Computed values

Al4AsPN2 (space group P-42m) | DFT-PBEsol | θD from the mean sound velocity: 509.7 K
Ag (space group Fm-3m) | DFT-PBE | θD from the mean sound velocity: 213.5 K [measured: Debye temperature 225 K (compiled low-temperature limit)]
ScLuAl2O6 (scandium lutetium aluminum oxide) (space group P-3m1, trigonal) | DFT-PBE | θD from the mean sound velocity: 619.2 K
ordered AlP0.5As0.5 (space group C2, monoclinic) | GFN1-xTB (tight binding) | θD from the mean sound velocity: 391.6 K